When NbSeI (F-43m) is calculated with PET-MAD-S 1.6 (machine-learned potential), the volume is 27.3 Å³ per atom. Experimentally, it has a volume of 25.95 Å³/atom (diffraction). We ran PET-OMAD-S (machine-learned potential) on the (110) surface plane of CdSiN₂ (I-42d) (slab thickness = 10.1 Å) and found that its surface energy is 1.91 J/m². When the Ca_{Sr} defect in Sr₂Pt₃AgAl₄ (P-4m2) (substituted fraction x = 1/8) is calculated with SOGGA, the substitution energy is -0.12 eV. When Mg₄Au₃Ga (P4/mmm) is calculated with PET-OMat-S (machine-learned potential), the shear modulus (Hill average) is 25.89 GPa, the Young's modulus (Hill average) is 69.19 GPa, the elastic constant C11 is 91.87 GPa, the elastic constant C12 is 64.46 GPa, the elastic constant C13 is 62.61 GPa and the elastic constant C33 is 75.61 GPa. When the (010) surface plane of TiNiCu₂ (P2₁/m) (slab thickness = 5.6 Å) is calculated with LDA (remark: doubtful: it includes the strain energy of another functional's geometry), the surface energy is 2.24 J/m². We ran r2SCAN on the I_{Br} defect in Cs₂PbGeBr₆ (I4/mmm) (substituted fraction x = 1/18) and found that its substitution energy is 0.53 eV. We ran r2SCAN+rVV10 on Ti₃Pt₂NiGe₃ (Imm2) and found that its formation energy is -0.88 eV per atom. We ran r2SCAN on the Ga_{Al} defect in Zr₃Ta₂AlC₂ (P3m1) (substituted fraction x = 1/4) and found that its substitution energy is -0.13 eV.